Simulation summary

Within r²SCAN+U, CuFeO2 [I-4m2] is found to have a calculated least direct gap of 1.48 eV.
Within HSE06, K2InHf2O2N3 [R-3m] is found to have a calculated least direct gap of 2.55 eV, a density of 7.36 g/cm³ and an energy above competing phases of 109 meV/atom.
As measured, Cu2O (Pn-3m) has a band gap of 2.1 eV (298 K). Cu2O [Pn-3m] was studied in HSE06, where its calculated least direct gap equals 2.03 eV.
CaGa$_{2}$Si$_{2}$As$_{2}$ [R$\bar{3}$m, rhombohedral] was studied in HSE06, where its calculated least direct gap equals 1.13 eV.
Within HSE06, PrSb3S6 [P21/m] (remark: 4f levels left out) is found to have a calculated least direct gap of 1.56 eV and a calculated band gap with spin-orbit coupling of 1.49 eV.
Within HSE06, Zn$_{3}$Be$_{2}$S$_{5}$ [I$\bar{4}$m2, tetragonal] is found to have a calculated least direct gap of 3.88 eV, a density of 3.54 g/cm³ and an energy above competing phases of 40 meV/atom.
Within HSE06, CaZr2O5 [P21/c] is found to have a calculated least direct gap of 4.96 eV, a calculated band gap with spin-orbit coupling of 4.96 eV, a density of 5.62 g/cm³ and an energy above competing phases of 54 meV/atom.
Within HSE06, mercurous tungstate [Pc, monoclinic] is found to have a calculated least direct gap of 3.28 eV, a calculated band gap with spin-orbit coupling of 2.90 eV, a density of 9.17 g/cm³ and an energy above competing phases of 32 meV/atom.
Within HSE06, PbYBi$_{3}$Si$_{3}$O$_{13}$ [P6$_{3}$, hexagonal] is found to have a calculated least direct gap of 5.12 eV.
Cu$_{3}$TaTe$_{3}$S [R3m, rhombohedral] was studied in r²SCAN+rVV10, where its calculated least direct gap equals 1.80 eV.
Within HSE06, CsRhTe$_{2}$ [R$\bar{3}$m, rhombohedral] is found to have a calculated least direct gap of 1.21 eV and a calculated band gap with spin-orbit coupling of 0.84 eV.
Experiment gives GaAl3O6 (alloy, R-3c) a band gap of 7.88 eV (film, XPS energy-loss onset). Within HSE06, GaAl3O6 [Cm] is found to have a calculated least direct gap of 6.11 eV, a calculated band gap with spin-orbit coupling of 5.85 eV, a density of 4.23 g/cm³ and an energy above competing phases of 29 meV/atom.
Li$_{2}$Ge$_{2}$S$_{5}$ [Pmm2, orthorhombic] was studied in r²SCAN+D4, where its calculated least direct gap equals 1.50 eV and its calculated band gap with spin-orbit coupling equals 1.50 eV.
LaSb$_{3}$Te$_{7}$Se$_{2}$ [C222$_{1}$, orthorhombic] was studied in HSE06, where its calculated least direct gap equals 1.36 eV and its calculated band gap with spin-orbit coupling equals 1.04 eV.
Measurements on Zn3N2 (Ia-3) find an optical gap of 1.52 eV (film, direct transition assumed, optical absorption). Within HSE06, anti-bixbyite zinc nitride is found to have a calculated least direct gap of 0.92 eV.
ZnBeMn$_{2}$Ga$_{4}$Mo$_{3}$O$_{16}$ [P3m1, trigonal] was studied in HSE06, where its calculated least direct gap equals 2.32 eV, its calculated band gap with spin-orbit coupling equals 2.31 eV, its density equals 5.82 g/cm³ and its energy above competing phases equals 33 meV/atom.
SrPo$_{4}$Te$_{3}$ [P3$_{1}$21, trigonal] was studied in r²SCAN+rVV10, where its calculated least direct gap equals 0.47 eV.
Y$_{2}$Sc$_{2}$Te$_{3}$Se$_{2}$S$_{2}$ [P$\bar{1}$, triclinic] was studied in r²SCANh, where its calculated least direct gap equals 0.89 eV, its density equals 4.82 g/cm³ and its energy above competing phases equals 72 meV/atom.
Within HSE06, KCaHF$_{2}$ [Pnma, orthorhombic] is found to have a calculated least direct gap of 6.18 eV.
Within HSE06, MgBe4Se5 [Cmc21] is found to have a calculated least direct gap of 4.45 eV and a calculated band gap with spin-orbit coupling of 4.08 eV.
In the lab, LiInTe2 (I-42d) shows a band gap of 1.46 eV (chalcopyrite). Within HSE06, chalcopyrite lithium indium telluride is found to have a calculated least direct gap of 2.32 eV.
Zn$_{4}$Ge$_{3}$Se$_{10}$ [I$\bar{4}$2d, tetragonal] was studied in HSE06, where its calculated least direct gap equals 2.12 eV.
La2CdZnTi2O9 [P21/c] was studied in HSE06, where its calculated least direct gap equals 4.42 eV, its calculated band gap with spin-orbit coupling equals 4.35 eV, its density equals 6.46 g/cm³ and its energy above competing phases equals 48 meV/atom.
Within r²SCAN, YCuF4 [P4/nbm] is found to have a calculated least direct gap of 1.65 eV.